Calculated properties

calcium sulfate (CaSO<sub>4</sub>) (space group P4<sub>2</sub>/mcm); DFT (r2SCAN); V/N 13.3 Å³ per atom; vs experiment: CaSO4 (Cmcm): volume 12.73 Å³/atom (diffraction)